Computed values

the Ti₂NbIn (1 1 0) surface (Fm3̄m) (film thickness 9.2 Å) was studied in MS-PBEl (remark: doubtful: it includes the strain energy of another functional's geometry), where its surface energy per unit area equals 1.9 J/m².

Within r2SCAN, LaBi₂O₄I (P4/mmm) is found to have an a-axis lattice constant of 4.008 angstrom and a c-axis lattice parameter of 9.790 angstrom. Experiment gives it a = 4.001, c = 9.656 Å (diffraction).

Within r2SCAN+D3(BJ), In substituting for Ge in Bi2Ge3O9 (P63/m) (1 in 6) is found to have a theoretical maximum bandgap in the neighbourhood of the Fermi energy of 3.606 eV and a theoretical energy gap between occupied and unoccupied states of 0.000 eV.

Within r2SCAN+D3(BJ)-ATM, the B20 PdGa (0 0 1) surface (film thickness 7.3 Å) is found to have a work function Φ of 4.5 eV.

CdHgZnSe3 (Cm) was studied in r2SCAN+SOC, where its m_e* equals 0.06 m_e.

A neutral arsenic self-interstitial in Cs₂As₃ (Fmmm) (30-atom supercell) was studied in HSE06 (remark: doubtful: a hybrid seldom loses a moment, so this one has probably kept a false state from its start), where its theoretical maximum bandgap in the neighbourhood of the Fermi energy equals 0.509 eV, its theoretical energy gap between occupied and unoccupied states equals 0.000 eV, its total magnetic moment per cell equals 0.000 Bohr magnetons and its maximum local spin moment equals 0.000 Bohr magnetons.

RuC₂ (Pmmn) was studied in r2SCAN, where its theoretical bandgap equals 0.0 eV.

The (10-10) surface of MgCu2 (P63/mmc) (4.3 Å film) was studied in HISS (remark: doubtful), where its work function Φ equals 3.6 eV.